Task: estimate the PBE result for InZn3 (Pmm2).
Answer: electronic density of states near the Fermi level (within about 0.2 eV) 0.341 states/eV per atom and mean magnitude of the group velocity on the Fermi surface 11.38 10⁵ m/s

Task: estimate the r²SCAN result for MgScGaO$_{4}$ (R3m, no. 160).
Answer: volume 11 Å³ per atom

Task: estimate the HSE06 result for Cd$_{3}$Pb$_{5}$O$_{8}$ (Imm2, no. 44).
Answer: theoretical direct band gap 2.366 eV

Task: estimate the HSE06@PBE result for ordered Rb$_{0.5}$Li$_{0.5}$TaO$_{3}$ (Pmm2, no. 25) (uniaxially strained by +1% along [100]).
Answer: theoretical bandgap 4.0 eV

Q: What does PBE give for ScLuIn2O6 (P-3m1)?
A: The m$_{e}$* is 0.31 m₀.

Q: What does LDA give for TaVSe$_{5}$ (I4mm, no. 107) (at 2 GPa)?
A: The electronic density of states near the Fermi level (within about 0.2 eV) is 0.635 states/eV per atom.

Q: What does PBE give for BaCdBiF (P4/nmm, no. 129) (uniaxially strained by +1% along [001]) (remark: without LO-TO splitting)?
A: The ω$_{max}$(Γ) is 196 cm-1.

Q: What does PBEsol give for Fe$_{4}$Co$_{3}$Mn (Im$\bar{3}$m, no. 229) (remark: without LO-TO splitting)?
A: The ω$_{max}$(Γ) is 327 cm-1.

Q: What does HSE06 give for Cr$_{2}$SbTe (P$\bar{6}$m2, no. 187)?
A: The largest single-site spin moment (m$_{max}$) is 3.762 μ_B.

Q: What does PBEsol give for Ba$_{3}$SrTa$_{2}$O$_{9}$ (P$\bar{3}$m1, no. 164) ((11$\bar{2}$0)-plane biaxial strain: +1.6%, cell clamped out of plane) (remark: doubtful)?
A: The energy relative to the unstrained structure is 5.239 meV atom⁻¹.

Task: estimate the PBE result for Pb4HgSnTe6 (P-3m1).
Answer: theoretical direct band gap 0.592 eV

Q: What does LDA give for an isolated sheet of CdPbO$_{2}$ (remark: doubtful)?
A: The conduction band minimum below the vacuum level is 2.8 eV.

Task: estimate the PBEsol result for cubic perovskite barium titanate.
Answer: volume 13 Å³ per atom
When BaTiO3 (Pm-3m) is measured, the volume is 12.86 Å³/atom (diffraction).

Q: What does PBE0 give for SrPbHf2O6 (Fm-3m)?
A: The theoretical bandgap is 5.2 eV.

Task: estimate the PBEsol result for NaMgHBr$_{2}$ (Pmmm, no. 47).
Answer: theoretical bandgap 3.5 eV

Task: estimate the GW (G0W0@LDA) result for wurtzite AlSb (P63mc) (+1.5% biaxial strain in the (0001) plane).
Answer: theoretical direct band gap 1.082 eV
When unstrained AlSb (F-43m) is measured, the smallest direct gap is 2.22 eV (300 K).

Q: What does HSE06@PBE give for beta-gallium(II) sulfide (biaxial ε$_{∥}$ = -0.8%, (0001) plane)?
A: The theoretical direct band gap is 2.743 eV.
Measurements on unstrained GaS (P63/mmc) find a smallest direct gap of 2.8 eV (298 K, approximate one-photon absorption edge).

Task: estimate the SevenNet-l3i5 (machine-learned potential) result for Co3Ni2Si10 (Immm).
Answer: bulk modulus K 180 GPa

Q: What does PBE give for CuAu-ordered In$_{0.5}$Ga$_{0.5}$Sb (biaxial ε$_{∥}$ = -1.5%, (110) plane)?
A: The relative change in the (110) interplanar spacing is 1.452 %.

Q: What does PBE+D3(BJ) give for ordered Sn$_{0.25}$Ge$_{0.75}$O$_{2}$ (Immm, no. 71) (uniaxially strained by -0.8% along [010])?
A: The harmonic mean of the directional hole effective masses is 1.350 m₀.

Task: estimate the PBEsol+D3(BJ) result for indium antimonide.
Answer: bulk modulus K 48 GPa
Measurements on it find a bulk modulus of 48.31 GPa.

Task: estimate the PBE+D3(BJ) result for AlVAs$_{2}$I$_{2}$ (Cm, no. 8).
Answer: enthalpy of formation -0.3 eV atom⁻¹

Q: What does PBE+U give for LiCr3O2F6 (P21/c)?
A: The volume is 11 Å³ per atom.

Q: What does PBEsol give for Co$_{5}$Ni$_{2}$Cu (P3m1, no. 156) (in the unit cell of Co$_{5}$Ag$_{2}$Cu)?
A: The electronic density of states near the Fermi level (within about 0.2 eV) is 1.058 states/eV per atom, the spin polarization ratio near the Fermi energy is -67.07 % and the largest single-site spin moment (m$_{max}$) is 1.819 μ_B.